CaFe2O4-type SrY2O4 was studied in r²SCAN, where its average volume per atom equals 14.6 Å³/atom. In the lab, it shows a volume of 14.58 Å³/atom (diffraction). InTiO3 [P-31m] was studied in a calculation of effective masses (r²SCAN on HSE06's structure, without spin-orbit coupling), where its abs(E_v↑ − E_v↓) equals 0.00 eV. TlFeO2 [I-42d, no. 122] was studied in r²SCAN, where its net spin moment equals 0.00 Bohr magnetons per atom. Within r²SCAN+D4, NbO2Cl [Pnma, no. 62] is found to have an average volume per atom of 18.5 Å³/atom.